Q: What does DFT-PBEsol give for PdCu4 (C2/m) (remark: doubtful: it relaxed to a cell whose proportions differ from the given one's by over 8%)?
A: The cell volume per atom is 12.0 Å3/atom.
When PdCu4 (P42/m) is measured, the volume is 12.44 Å³/atom (diffraction).